With r2SCAN meta-GGA, we obtain for HfGeN2 in P4/mmm (remark: doubtful: two programs disagree under PBEsol; without LO-TO splitting) a maximum zone-center phonon frequency (no LO-TO splitting) of 433 cm-1. With PET-MAD-S 1.6 (machine-learned potential), we obtain for LiPdIn2 in Fm-3m, no. 225 a bulk modulus of 72 GPa. With DFT (PBE), we obtain for WReO6 in P4/mmm, no. 123 (at 10 GPa) a volume of 13.3 A^3/atom. With DFT (PBE), we obtain for a two-dimensional crystal of tin(II) oxide a ΔE_f of -1.23 eV atom⁻¹. Measurements on unstrained Ni2P (P-62m) find a volume of 11.17 Å³/atom (diffraction). With r2SCAN meta-GGA, we obtain for Ni2P in P-62m (-1.2% uniaxial strain along [0001]) a volume of 10.8 A^3/atom. With DFT (PBE), we obtain for Cd2Mn2SeTe3 in P3m1, no. 156 (+0.5% uniaxial strain along [1-100]) a volume of 25.6 A^3/atom. Calculations on WMoO6 in P4mm (+2% biaxial strain in the (001) plane) with DFT (PBEsol) yield a strain along the (001) plane normal of -1.551 %. With GFN1-xTB (tight binding), we obtain for Ga2Al2AsP3 in Fmm2, no. 42 (+2% uniaxial strain along [010]) a volume of 22.2 A^3/atom.